Compound; Space group; Case; Method; Remark; Result; expt.
CoAg2Cu; C2/m; (010) surface, 6.7 Å film; PBEsol; -; "nearest-neighbor distance averaged over all atoms 2.489 Å; slab thickness between the outermost nuclei 5.516 Å; shortest interatomic distance 2.228 Å"; -
LuHf2Zr; P-6m2; (11-20) surface, 8.1 Å film; PBE; -; vacuum work function 3.05 eV; -
ZrGeO4; F222; F substituting for O (3-fold site), under +1.5% of biaxial strain in the (110) plane (on the ordered crystal's own axes), 1 in 20; PBE; -; "computed widest DOS gap near the Fermi level E_F 2.786 eV; computed energy gap between occupied and unoccupied states 0.000 eV"; -
Li2MgZrO4; I-4m2, No. 119; -; MACE-MPA-0 (machine-learned potential); -; formation energy from the elements -2.82 eV atom⁻¹; -
Au3CuSn4; C2/m, No. 12; (100) surface plane, 10.8 Å thick film; PBEsol; -; density of states within about 0.2 eV of the Fermi energy 0.481 states/eV per atom; -
ordered In0.2Ga0.8N; I-4, No. 82; -; HSE06@PBE; -; "computed widest DOS gap near the Fermi level E_F 2.314 eV; computed energy gap between occupied and unoccupied states 2.314 eV"; In0.2Ga0.8N (alloy, P63mc): band gap 2.58 eV (film, 51 nm, band-edge photoluminescence peak)
BiSbSe2Te; -; neutral v_Se (next to 1 Bi and 2 Sb) in a sheet, 20-atom host supercell; HSE06@PBE; -; ionization energy 4.90 eV; -
Rb2LiRhCl6; P-3m1, No. 164; (10-10) surface plane, 17.9 Å thick film; PBEsol; -; surface energy per unit area 0.11 J/m2; -
Li4RhH4; I4/m, No. 87; (001) surface plane, 8.1 Å thick film; PBEsol; -; vacuum work function 3.11 eV; -
YScN2; P4/mmm, No. 123; (110) surface plane, 9.5 Å thick film; WC; doubtful: it includes the strain energy of another functional's geometry; surface energy per unit area 1.06 J/m2; -
Ta6AuAg; Pm-3, No. 200; Cd_Ag, 1/4 substitution; PBEsol; doubtful; density of states within about 0.4 eV of the Fermi energy 1.104 states/eV per atom; -
SiC (silicon carbide); P3m1, No. 156; B_C (site 4 of 5), 1/20 substitution; r2SCAN; doubtful; substitution energy 2.38 eV; -